DFT results

- SnSi4C3Ge2 (I-4m2): LDA (remark: doubtful: it includes the strain energy of another functional's geometry) enthalpy of formation 0.40 eV atom⁻¹
- CdSiO3 (C2/m): PBE enthalpy of formation -1.99 eV atom⁻¹ [observed: CdSiO3 (phase not stated): formation enthalpy -1189 kJ/mol (298 K)]
- Ta2Mo2SSe7 (P3m1): r²SCAN (remark: doubtful: it includes the strain energy of another functional's geometry) enthalpy of formation -0.87 eV atom⁻¹
- zinc-blende SiGe (F-43m): r2SCAN+rVV10 (remark: doubtful: it includes the strain energy of another functional's geometry) enthalpy of formation 0.02 eV atom⁻¹
- Cu3Au-type TiPt3: PBEsol enthalpy of formation -0.88 eV atom⁻¹
- cesium hexachlorotellurate (Cs2TeCl6) (Fm-3m): rSCAN (remark: doubtful: it includes the strain energy of another functional's geometry) enthalpy of formation -1.47 eV atom⁻¹
- full-Heusler NbFe2Al (Fm-3m): r²SCAN (remark: doubtful: it includes the strain energy of another functional's geometry) enthalpy of formation -0.24 eV atom⁻¹
- CrB-type calcium monosilicide: PET-OMAD-S (machine-learned potential) enthalpy of formation -0.59 eV atom⁻¹ [observed: formation enthalpy -0.5141 eV/atom (powder, 298 K, Knudsen effusion mass spectrometry and microbalance)]
- K3GaP2 (C2/c): PET-OMat-S (machine-learned potential) enthalpy of formation -0.39 eV atom⁻¹
- Mo3CrN4 (P-6m2): r²SCAN (remark: doubtful: it includes the strain energy of another functional's geometry) enthalpy of formation -0.46 eV atom⁻¹
- Ga2CO (P3m1): PBEsol+D3(BJ) (remark: doubtful: it includes the strain energy of another functional's geometry) enthalpy of formation -0.44 eV atom⁻¹
- AlInGa2Sb2As2 (Pm): revPBE+D3(BJ) enthalpy of formation -0.10 eV atom⁻¹
- MnP-type platinum monogermanide: PBE (remark: doubtful: it includes the strain energy of another functional's geometry) enthalpy of formation -0.44 eV atom⁻¹ [observed: formation enthalpy -91 kJ/mol, or -0.47 eV per atom (by direct synthesis calorimetry)]
- Ge2SbGaTe4Se (P3m1): MACE-MPA-0 (machine-learned potential) (remark: doubtful: it includes the strain energy of another functional's geometry) enthalpy of formation -0.17 eV atom⁻¹
- orthorhombic bismuth(III) sulfide: PBEsol enthalpy of formation -0.41 eV atom⁻¹ [observed: formation enthalpy -0.296 eV/atom (298 K)]
- Nb3C2 (P4/mbm): r²SCAN enthalpy of formation -0.29 eV atom⁻¹